Calculated properties

According to rVV10, monoclinic Sc<sub>2</sub>Br<sub>4</sub>ICl [#8] has a cell volume per atom of 31.2 Å^3/atom.

At the r2SCAN meta-GGA level, monoclinic Bi<sub>2</sub>Sn<sub>2</sub>Te<sub>5</sub> [#8] shows a lowest Γ-point phonon frequency excluding acoustic modes (imaginary reported as negative) of 18.75 1/cm.

At the r2SCAN meta-GGA level, tetragonal Fr<sub>2</sub>AsOClF<sub>4</sub> [#107] shows an ε<sub>s</sub> of 7.9.

Measurements on LaAlGe (body-centred tetragonal, LaPtSi type, I41md) find a band gap of 0 eV (metallic, no gap). According to HSE06 hybrid DFT, hexagonal LaAlGe (lanthanum aluminum germanide) [#187] has a theoretical VBM–CBM gap of 0.00 eV.

According to SevenNet-l3i5 (machine-learned potential), rhombohedral Ni<sub>3</sub>Ca<sub>2</sub>As [#166] has a lowest Γ-point phonon frequency excluding acoustic modes (imaginary reported as negative) of 98.42 1/cm.

According to HSE06 hybrid DFT, rhombohedral BiTaNa<sub>2</sub>O<sub>6</sub> [#146] (under biaxial strain of -1.6% in the (0001) plane) has a theoretical VBM–CBM gap of 2.91 eV.

According to BEEF-vdW, tetragonal PdRuSc<sub>2</sub> [#123] (remark: doubtful) has a near-Fermi-level density of states (DOS, window half-width ≈ 0.2 eV) of 0.341 states/eV per atom.

According to revM11, cubic Cs<sub>2</sub>Se (cesium selenide) [#225] (fixed Cs<sub>2</sub>S cell) has a theoretical minimum vertical band gap of 6.570 eV.

At the r2SCAN meta-GGA level, Rh2CoSb [I4/mmm] shows a lowest Γ-point phonon frequency excluding acoustic modes (imaginary reported as negative) of 98.82 1/cm.

According to MS1, trigonal Li<sub>3</sub>F<sub>2</sub>Cl [#164] has an electron effective mass m* of 0.78 m_e.

At the r2SCAN meta-GGA level, orthorhombic Ta<sub>4</sub>Ti<sub>2</sub>ZrHfGe<sub>4</sub> [#38] (pressure: 8 GPa) shows a near-Fermi-level density of states (DOS, window half-width ≈ 0.4 eV) of 0.490 states/eV per atom.

At the r2SCAN meta-GGA level, hexagonal Sn<sub>3</sub>Ag<sub>2</sub>Ba [#191] (remark: without LO-TO splitting) shows an ω<sub>max</sub>(Γ) of 153 1/cm.

At the r2SCAN+D3(BJ)-ATM level, rhombohedral Ag<sub>3</sub>NaK<sub>2</sub>Sb<sub>2</sub> [#166] shows an electron effective mass m* of 0.34 m_e.

At the CHGNet 0.3.0 (machine-learned potential) level, rhombohedral PtNi [#166] (+2.25% (10-10) biaxial strain, out-of-plane dimension fixed) shows an E<sub>strain</sub> of 15.91 meV/atom and a mean biaxial stress (tension positive) of 7.750 GPa.

According to HSE06 hybrid DFT, trigonal PtSn<sub>3</sub>S<sub>6</sub>Se<sub>2</sub> [#156] has a theoretical minimum vertical band gap of 2.149 eV.

At the PBEsol+DMFT level, HfTi2WN4 [Pmm2] shows a highest long-lived on-site d-electron moment in the paramagnetic (PM) phase of 0.199 Bohr magnetons, a maximum short-time (τ = 0) d-shell moment of 1.458 Bohr magnetons and a quasiparticle mass enhancement 1/Z of 1.144.

According to r2SCAN meta-GGA, NiAu2 [I4/mmm] has a lattice parameter a of 2.890 Å, a lattice constant c of 10.88 Å, a density ρ of 16.55 g cm⁻³ and a nearest-neighbor distance averaged over all atoms of 2.637 Å.

According to PET-OMat-S (machine-learned potential), orthorhombic GaIn<sub>2</sub>BP<sub>3</sub>Sb [#38] has a bulk modulus B of 66 GPa.

According to r2SCAN meta-GGA, orthorhombic Al<sub>3</sub>GaScN<sub>5</sub> [#44] has an ε<sub>s</sub> of 9.4.

At the HSE06 hybrid DFT level, YbHgSn [P63mc] (+2% biaxial strain in the (0001) plane) shows an E<sub>strain</sub> of 8.054 meV/atom and a mean biaxial stress (tension positive) of 2.300 GPa.

Experimentally, FeNi3 (Pm-3m) has a saturation moment per atom of 1.183 μB (magnetic induction). At the DFT-LDA level, L12 FeNi<sub>3</sub> [#221] shows a magnetization M of 1.21 μB/atom.

According to vdW-DF-cx, tetragonal Al<sub>3</sub>Cu<sub>4</sub>Mo [#123] (fixed MoRu<sub>4</sub>Al<sub>3</sub> cell) has a near-Fermi-level density of states (DOS, window half-width ≈ 0.2 eV) of 0.655 states/eV per atom, a spin polarisation near the Fermi level of 17.10 % and a maximum spin magnetic moment on a single atom of 0.310 Bohr magnetons.

According to MACE-MPA-0 (machine-learned potential), tetragonal Sn<sub>2</sub>Pb<sub>2</sub>In<sub>4</sub>Rb<sub>3</sub>K [#107] has a S-wave velocity of the polycrystalline material of 1.184 km s⁻¹ and a Debye characteristic temperature from elastic data of 117.1 K.

At the DFT-LDA level, ScAl3N4 [R3m] shows a theoretical VBM–CBM gap of 2.94 eV.

At the DFT (PBEsol) level, trigonal Li<sub>6</sub>NCl<sub>3</sub> [#164] shows a theoretical VBM–CBM gap of 2.07 eV.

At the HSE06 hybrid DFT level, MgHgS2 [Pmn21] shows a cell volume per atom of 22.6 Å^3/atom.

According to DFT (PBEsol), monoclinic Au<sub>2</sub>Fe<sub>2</sub>La<sub>3</sub> [#12] has a mean nearest-neighbour (NN) distance of iron for a coordination number of 2 of 2.120 Å.

In the lab, RhBiSe (P213) at ambient pressure shows a = 6.283 Å. In the lab, RhBiSe (pyrite type, P213) at ambient pressure shows a density of 10.47 g/cm³ (298 K, ordered, X-ray density). At the HSE06 hybrid DFT level, RhBiSe [P213] (at 10 GPa) shows a lattice parameter a of 6.148 Å, a density ρ of 11.17 g cm⁻³, a nearest-neighbor distance averaged over all atoms of 2.525 Å and an average distance from the Bi site to its 4 nearest neighbors of 2.640 Å.

At the DFT (PBEsol) level, hexagonal Ti<sub>4</sub>GeSiC<sub>2</sub> [#187] (remark: without LO-TO splitting) shows an ω<sub>max</sub>(Γ) of 648 1/cm.

According to DFT (PBEsol), Ca2BiSbO6 [C2/m] has a lowest Γ-point phonon frequency excluding acoustic modes (imaginary reported as negative) of 35.27 1/cm, a mean clamped-ion dielectric constant of 5.089 and a direction-averaged n(0) of 2.256.

According to HSE06 hybrid DFT, La2Au [P-3m1] (on the lattice of La2Ir) (remark: without LO-TO splitting) has an ω<sub>max</sub>(Γ) of 98 1/cm.

According to r2SCAN-L, hexagonal LaCO<sub>3</sub>F [#189] has a theoretical VBM–CBM gap of 4.48 eV.